Calculated properties

According to LDA, rhombohedral InScZnO4 (R3m, no. 160) (at 12 GPa) has an atomic volume of 11.5 Å³/atom. At the GGA-PBEsol level, a two-dimensional (2D) nanosheet of InS (indium monosulfide) (+3% biaxial strain in its plane) shows a ⟨d_NN⟩ of 2.546 angstrom, a vertical height h between the lowest and highest atoms of 5.029 angstrom, a d_min(S–first shell) of 2.546 angstrom and a maximum first-shell S–neighbour separation r_max of 2.546 angstrom. At the PET-OMat-S (machine-learned potential) level, orthorhombic CoFe (Cmmm, no. 65) (at 8 GPa) shows an atomic volume of 10.9 Å³/atom. When CoFe (Pm-3m) at ambient pressure is measured, the volume is 11.66 Å³/atom (diffraction). According to PET-OMat-S (machine-learned potential), Ga5AlN5P (Cm) (+1% uniaxial strain along [010]) has an atomic volume of 12.9 Å³/atom. According to PBE+SOC, CdBi2 (P6/mmm) has an electronic density of states near the Fermi level (within about 0.2 eV) of 0.639 states/eV per atom and a Fermi velocity averaged over the Fermi surface of 7.356 10⁵ m/s. According to r²SCAN, monoclinic Y2TaNbO8 (C2, no. 5) (-1.5% uniaxial strain along [001]) has a calculated lowest direct band-gap energy E_dir of 4.388 eV. At the GGA-PBE level, tetragonal Li2PbSn (P4/mmm, no. 123) (+1.5% uniaxial strain along [110]) shows a uniaxial normal stress (compression negative) of 0.795 GPa. At the PBE+U level, orthorhombic V4Mn2O9F3 (Amm2, no. 38) shows a maximum spin magnetic moment on a single atom of 3.960 μB. According to GGA-PBE, tetragonal ordered Ta0.5Nb0.5 (P4/nmm, no. 129) (-2% biaxial strain in the (001) plane) has an atomic volume of 17.9 Å³/atom. According to r²SCAN, hexagonal Na3Sb (P63/mmc) has a calculated lowest direct band-gap energy E_dir of 0.983 eV. Experiment gives it a band gap of 1.1 eV (hexagonal, Na3As type, n-type). At the GGA-PBE level, NiAs-type chromium monotelluride (-1% biaxial strain in the (0001) plane) (remark: not the ground state) shows a unit cell dimension a of 4.105 angstrom, a lattice parameter c of 6.082 angstrom, a density of 6.719 g/cc, a ⟨d_NN⟩ of 2.816 angstrom, a d_min(Cr–first shell) of 2.816 angstrom and a maximum first-shell Cr–neighbour separation r_max of 3.041 angstrom. Experimentally, unstrained CrTe (NiAs type (B8), P63/mmc) has a = 3.98, c = 6.21 Å. At the LDA level, trigonal ordered MoS1.5Se0.5 (P3m1, no. 156) shows an electron band mass of 0.56 m0. According to HSE06@PBE, RbNaCO3 (P3m1) (-1% uniaxial strain along [0001]) has a calculated bandgap of 4.76 eV. According to SevenNet-l3i5 (machine-learned potential), trigonal TaSiC2 (P3m1, no. 156) (+1% biaxial strain in the (10-10) plane) has an E_strained − E_unstrained of 2.485 meV atom⁻¹ and an average of the two in-plane principal stresses (tension taken as positive) of 3.195 GPa. At the GGA-PBEsol level, NiSi (Pmmn) (-2.25% uniaxial strain along [100]) shows an electronic density of states near the Fermi level (within about 0.2 eV) of 0.270 states/eV per atom, a Fermi velocity averaged over the Fermi surface of 5.795 10⁵ m/s, an E_strained − E_unstrained of 1.679 meV atom⁻¹ and a uniaxial normal stress (compression negative) of -1.832 GPa. According to LDA, tetragonal CaAu2Si2 (I4/mmm, no. 139) (at 6 GPa) has an atomic volume of 17.2 Å³/atom. As measured, CaAu2Si2 (I4/mmm) at ambient pressure has a volume of 18.70 Å³/atom (diffraction). According to rev-vdW-DF2, Ga3AlN3Sb (P3m1) (+2% biaxial strain in the (0001) plane) has an ε_⊥ (normal to the (0001) plane) of -0.561 %. According to PET-MAD-S 1.6 (machine-learned potential), trigonal SnSi2Ge3 (P3m1, no. 156) has a lowest q = 0 optical phonon frequency ν_opt (minus sign if imaginary) of 50.13 1/cm. According to PBE+D3(BJ), ε-InSe (P-6m2) has a calculated bandgap of 0.32 eV. Experiment gives it a band gap of 1.31 eV (4 K, near-band-edge photoluminescence peak). At the LAK level, YLaAl2O6 (R3) (remark: doubtful: it includes the strain energy of another functional's geometry) shows a ΔH_f of -3.38 eV per atom. According to LAK, rhombohedral Pd5PbSn (R3m, no. 160) has an electronic density of states near the Fermi level (within about 0.2 eV) of 0.495 states/eV per atom. At the GGA-PBEsol level, trigonal Cd3SeTe2 (P3m1, no. 156) (-2.4% uniaxial strain along [0001]) shows an E_strained − E_unstrained of 3.004 meV atom⁻¹ and a uniaxial normal stress (compression negative) of -1.167 GPa. At the GGA-PBEsol level, tetragonal Mg4MnO5 (I4/mmm, no. 139) (+2% biaxial strain in the (001) plane) shows an atomic volume of 9.8 Å³/atom. According to LAK, Ge (Ia-3) has an electronic density of states near the Fermi level (within about 0.2 eV) of 0.091 states/eV per atom.